DFT results

Formula  Symmetry  System  expt.  Theory  Remark  Result
WSrO4  I41/a, #88  on the lattice of BaWO4  -  DD-PBE0  -  theoretical smallest direct gap 7.591 eV
VAlGaInAs4  Pm, #6  +2.4% uniaxial strain along [100], other dimensions held  -  r2SCAN+D3(BJ)  -  theoretical band gap 0.35 eV
Al2ZnMgSr  Imm2, #44  -  -  SevenNet-l3i5 (machine-learned potential)  -  lowest optical phonon at the zone centre (negative if imaginary) 80.31 cm⁻¹
Cd4SSe2Te  R3m, #160  +2% biaxial strain in the (10-10) plane  -  MACE-MPA-0 (machine-learned potential)  without LO-TO splitting  highest zone-center phonon 239 cm⁻¹
TiZrCu2  P4mm  on the lattice of HfZrCu2  -  HSE06 hybrid DFT  -  lowest optical phonon at the zone centre (negative if imaginary) 133.6 cm⁻¹
MnKF2Cl2  P4/mmm, #123  -  -  HSE06 hybrid DFT  -  magnetic moment 0.67 μB per atom
RbCsNa2SeS  Imm2  -  -  HSE06 hybrid DFT  without LO-TO splitting  highest zone-center phonon 214 cm⁻¹
Cd2YPO6  R-3, #148  -  -  DFT (PBEsol)  -  volume 11.1 Å³ per atom
GaRu3  Fm-3m, #225  on the lattice of Fe3Ga  -  SevenNet-l3i5 (machine-learned potential)  without LO-TO splitting  highest zone-center phonon 268 cm⁻¹
AgCu6In  P-6m2  -  -  HSE06 hybrid DFT  -  density of states within about 0.2 eV of the Fermi level 0.166 states/eV per atom
Zn2Cd2STe2Se  Pm, #6  -  -  DFT-LDA  -  volume 26.5 Å³ per atom
ZnLaPO  R-3m, #166  -4.5% uniaxial strain along [11-20], other dimensions held  -  HSE06 hybrid DFT  without LO-TO splitting  highest zone-center phonon 427 cm⁻¹
Pd2YMg2  I4/mmm, #139  on the lattice of Mg2YNi2  -  r2SCAN meta-GGA  -  mean distance to the nearest neighbour 2.650 Å; mean distance from the Pd site to its first shell of neighbours 2.522 Å
SnY2N2  I4/mmm, #139  -  -  DFT (PBEsol)  -  density 6.402 g/cm³; mean distance to the nearest neighbour 2.333 Å; lattice constant a 3.410 Å; lattice constant c 14.48 Å; mean distance from the Sn site to its 2 nearest neighbours 2.538 Å
FeSi  Pm-3m, #221  -  FeSi (cubic B20, P213): highest zone-centre phonon = 436 cm⁻¹ (Raman scattering)  HSE06 hybrid DFT  without LO-TO splitting  highest zone-center phonon 326 cm⁻¹
ordered Al0.5In0.5Se  Cm, #8  -  -  BEEF-vdW  -  formation energy -0.62 eV per atom
GeF4  I-43m, #217  -  volume = 16.50 Å³/atom (diffraction)  r2SCAN+D3(BJ)  -  volume 15.1 Å³ per atom
CuPtHf4  P4/mmm, #123  -  -  BLYP  -  density of states within about 0.2 eV of the Fermi level 0.601 states/eV per atom
CdAg2GeSe4  I-4, #82  -  -  r2SCAN meta-GGA  -  electron effective mass 0.08 electron masses
InAsS3  C2/m  -  -  HSE06+D3(BJ)  -  electron effective mass 0.64 electron masses
CuMg3Zn2  Amm2  -  -  PET-OMat-S (machine-learned potential)  -  bulk modulus 43 GPa
ordered AlAs0.25Sb0.75  P3m1, #156  -  -  vdW-DF-cx  -  electron effective mass 0.11 electron masses
β-Sn  I41/amd, #141  -  -  r2SCAN meta-GGA  -  resistivity times mean free path, ρλ (in the basal plane) 8.360 10⁻¹⁶ Ω m²; resistivity times mean free path, ρλ (along c) 9.510 10⁻¹⁶ Ω m²
SnMg4Te5  I4/mmm, #139  -  -  r2SCAN meta-GGA  -  volume 27.7 Å³ per atom